6H-CdI2 (space group P3m1) by PBE+D3 => average volume per atom 36.2 A^3/atom [measured: CdI2 (R-3m): volume 35.47 Å³/atom (diffraction)]
Cs2FCl (space group R-3m, No. 166), (0001) biaxial strain, ε = +2.4% by PBE+D3 => average volume per atom 36.9 A^3/atom
CoTl3F6 (space group I4/mmm, No. 139) by PBE+U => average volume per atom 19.0 A^3/atom
BaTeSe (space group Fmmm, No. 69), (010) biaxial strain, ε = +1% by vdW-DF => average volume per atom 39.3 A^3/atom
GeSnSSe (space group R3m), at 8 GPa by r²SCAN => average volume per atom 21.0 A^3/atom
Ta2NaKO6 (space group P4/mmm, No. 123) by SevenNet-l3i5 (machine-learned potential) => average volume per atom 12.9 A^3/atom
Pb3Cu3Sb2WO14 (space group P321, No. 150) by CHGNet 0.3.0 (machine-learned potential) => average volume per atom 15.5 A^3/atom
AuRhRb4C4 (space group P-3m1, No. 164) by optB88-vdW => average volume per atom 26.2 A^3/atom
In3Cu5O4 (space group C2), -1% biaxial strain in the (001) plane by PBEsol => average volume per atom 16.1 A^3/atom
KPdIn (space group F-43m), at 3 GPa by PBE => average volume per atom 26.6 A^3/atom
ReRhPdSn (space group F-43m), at 15 GPa by PET-OMat-S (machine-learned potential) => average volume per atom 15.3 A^3/atom
Co3Ge2 (space group P-6m2, No. 187), +1.5% [0001] uniaxial strain by PBEsol => average volume per atom 12.6 A^3/atom
rock-salt thorium monosulphide by MACE-MPA-0 (machine-learned potential) => average volume per atom 23.4 A^3/atom [measured: volume 22.80 Å³/atom (diffraction)]
SnSi2 (space group P3m1), -2.4% biaxial strain in the (0001) plane by GFN1-xTB (tight binding) => average volume per atom 24.5 A^3/atom
MoTiNbN3 (space group Amm2, No. 38), (001) biaxial strain, ε = -0.8% by r²SCAN => average volume per atom 10.1 A^3/atom
TiNbCo4 (space group F-43m), -1.5% biaxial strain in the (001) plane by PBE => average volume per atom 12.3 A^3/atom